First-principles data

PBEsol predicts that orthorhombic CoNi4Ru3 (space group Cmm2, no. 35) has a magnetic moment per atom of 0.17 μ_B/atom.

LDA predicts that cubic Co2InGe (space group Fm-3m, no. 225) has a DOS within ~0.2 eV of EF of 0.552 states/eV per atom, an average Fermi velocity of 3.698 10⁵ m/s, a spin polarization around the Fermi energy of 5.98 % and a max. atomic spin moment ms of 0.654 Bohr magnetons.

In the lab, Y2O3 (bixbyite, Ia-3) shows a band gap of 5.5 eV. r²SCAN predicts that A-type Y2O3 (space group P-3m1) has a calculated VBM–CBM gap of 4.69 eV.

r²SCAN gives rhombohedral MgLa2SiO6 (space group R-3, no. 148) ((0001) plane strained biaxially by -2.4%) a cell volume per atom of 10.7 Å^3/atom.

LDA predicts that monoclinic C6H6N2OTe2 (space group P2_1, no. 4) (remark: doubtful) has a conduction-band effective mass of 8.52 m_e.

PBEsol gives rhombohedral Sc4AgHg2In (space group R-3m, no. 166) a calculated VBM–CBM gap of 0.00 eV.

PBEsol gives tetragonal W3Si2 (space group P4/mbm, no. 127) (fixed Nb3Si2 cell) an elastic stiffness coefficient c33 of 194.7 GPa, an elastic stiffness coefficient c44 of 110.1 GPa, a νH of 0.343, a longitudinal sound velocity vl (polycrystalline) of 4.372 km s⁻¹, a transverse wave speed cT in a polycrystalline solid of 2.137 km s⁻¹ and a θD from elastic constants of 285.9 K.

PBEsol predicts that NdCuPb (space group P63/mmc) (remark: not the ground state; doubtful) has a mass per unit volume of 9.684 g/cm3 and a c-axis lattice parameter of 7.763 Å.